Computed values

1T-vanadium dichloride; r²SCAN+rVV10; m_spin(V) 2.42 μB
tetragonal Ba1 Mn2 Sb2 [I4/mmm]; rev-vdW-DF2; cell volume per atom 26.3 Å³/atom
fluorite calcium difluoride; r2SCAN meta-GGA; G_iso 44.3 GPa; polycrystalline Young's modulus E 114 GPa; ν_iso 0.288; elastic stiffness coefficient c11 172 GPa; elastic stiffness coefficient c12 48.6 GPa; elastic stiffness coefficient c13 48.6 GPa; vs measured: shear modulus = 41.8 GPa (fluorite, isotropic polycrystal average), Young's modulus = 114 GPa (single crystal), Poisson's ratio = 0.28 (polycrystal, hot forged), C11 = 164.94 GPa (fluorite, single crystal, 295.5 K, adiabatic), C12 = 43.98 GPa (single crystal, 298 K)
rhombohedral trinickel tellurate [R3]; r²SCAN0; calculated min. direct gap 5.08 eV; vs measured: band gap = 2.6 eV (single crystal, optical transmittance)
orthorhombic Ba4 O10 Ru3 [Cmce]; optB86b-vdW; G_iso 46.5 GPa; polycrystalline Young's modulus E 122 GPa; ν_iso 0.314; elastic stiffness coefficient c11 180 GPa; elastic stiffness coefficient c12 76.6 GPa; elastic stiffness coefficient c13 71.3 GPa
rock-salt TmAs [Fm-3m]; DFT-LDA; cell volume per atom 21.9 Å³/atom; vs measured: volume = 23.28 Å³/atom (diffraction)
CsBi3Se5 [Pnma], on the r2SCAN+rVV10 structure; HISS; calculated min. direct gap 1.80 eV
tetragonal europium vanadate [I4_1/amd]; DFT (PBE); cell volume per atom 14.4 Å³/atom
PbFCl-type lanthanum oxide chloride; revPBE; lattice parameter a 4.159 Å; unit-cell parameter c 7.134 Å; vs measured: a = 4.11, c = 6.86 Å (PbFCl type)
Y-211 (Y-211); DFT (PBE); E_form -2.69 eV atom⁻¹; vs measured: formation enthalpy = -2660 kJ/mol (orthorhombic Pnma, 298 K, dissolution calorimetry)
hexagonal C1 S1 Ti2 [P6_3/mmc]; r2SCAN meta-GGA; incompressibility 190 GPa; vs measured: bulk modulus = 191 GPa (powder, synchrotron X-ray diffraction in a diamond anvil cell to 47 GPa)
tetragonal Na3SbS4 [P-421c]; B3LYP; calculated bandgap energy 3.36 eV
orthorhombic O18 Pb2 Se5 V3 [Pnma]; DFT-LDA; m_spin(V) 0.61 μB
monoclinic B12 H10 O24 Zn1 [P2_1/c], structure relaxed with r2SCAN+rVV10; G0W0 and the Bethe-Salpeter equation, for the lowest exciton, which may be dark or indirect; calculated opt. band gap 8.18 eV
cubic cobalt(II,III) sulfide [Fd-3m]; r²SCAN+D4; E_form -0.57 eV atom⁻¹; vs measured: formation enthalpy = -359.2 kJ/mol, or -0.5318 eV/atom (298 K)
monoclinic Sr2CaWO6; r2SCAN meta-GGA; cohesive energy 6.12 eV atom⁻¹
C15 Laves phase CeIr2; r2SCAN meta-GGA; E_form -0.82 eV atom⁻¹
orthorhombic B1 Fe1 O4 Pb1 [Pnma]; PBE+D3, Reuss's bound, as under hydrostatic pressure (remark: D3 may have made this false); incompressibility 56 GPa
cubic strontium difluoride [Fm-3m]; LAK (remark: without LO-TO splitting); maximum zone-center phonon frequency (no LO-TO splitting) 297 1/cm; vs measured: highest zone-centre phonon = 383 cm⁻¹ (fluorite, 300 K)
chalcopyrite copper indium disulfide [I-42d]; r²SCAN0; E_form -0.76 eV atom⁻¹; vs measured: formation enthalpy = -222 kJ/mol (give or take 0.034, from 902 to 1,110 K, by Knudsen-cell mass spectrometry)
ilmenite ferrous titanate [R-3]; PBE+U; cell volume per atom 10.9 Å³/atom; vs measured: volume = 10.53 Å³/atom (diffraction)
zinc-blende aluminium phosphide; BEEF-vdW; G_iso 49.1 GPa; polycrystalline Young's modulus E 123 GPa; ν_iso 0.255; elastic stiffness coefficient c11 128 GPa; elastic stiffness coefficient c12 61.4 GPa; elastic stiffness coefficient c13 61.4 GPa
cubic zirconium monocarbide; r²SCAN+D3; G_iso 176 GPa; polycrystalline Young's modulus E 422 GPa; ν_iso 0.201; elastic stiffness coefficient c11 489 GPa; elastic stiffness coefficient c12 108 GPa; elastic stiffness coefficient c13 108 GPa; vs measured: shear modulus = 172 GPa (single crystal, 298 K), Young's modulus = 400 GPa (ceramic, typical value), Poisson's ratio = 0.2 (face-centred cubic), C11 = 472 GPa (rock salt, single crystal), C12 = 98.7 GPa (rock salt, single crystal)
cubic Laves phase LuAl2 [Fd-3m]; BEEF-vdW; E_form -0.48 eV atom⁻¹